First-principles data

Compound  Symmetry  Case  Theory  Wavenumber of the most intense Raman band in the 120–400 cm⁻¹ region [cm-1]  Absolute Raman efficiency of the dominant line in the 120–400 cm⁻¹ window [10⁻⁹ per cm and steradian]  Total Raman scattering efficiency in the 120–400 cm⁻¹ range (excluding LO modes) [10⁻⁹ per cm and steradian]  Integrated intensity of the strongest Raman peak between 120 and 400 cm⁻¹ relative to the total above 50 cm⁻¹ (LO modes excluded) [%]  Maximum phonon frequency ω_max at the Gamma point (no NAC) [cm-1]  experiment
CaCN2  No. 194  window: 120 400  PBEsol  246  576.8  601.0  74  2196  CaCN2 (R-3m): highest zone-centre phonon 2031 cm⁻¹ (powder, IR absorption)